Simulation summary

B2 NiMn in Pm-3m, biaxial ε_∥ = +2%, (001) plane / PBE / mean atomic volume 13 A^3/atom; vs experimental value: unstrained NiMn (Pm-3m): volume 13.23 Å³/atom (diffraction)
Al3PAs2 in Imm2 / PET-OMat-S (machine-learned potential) / mean atomic volume 23 A^3/atom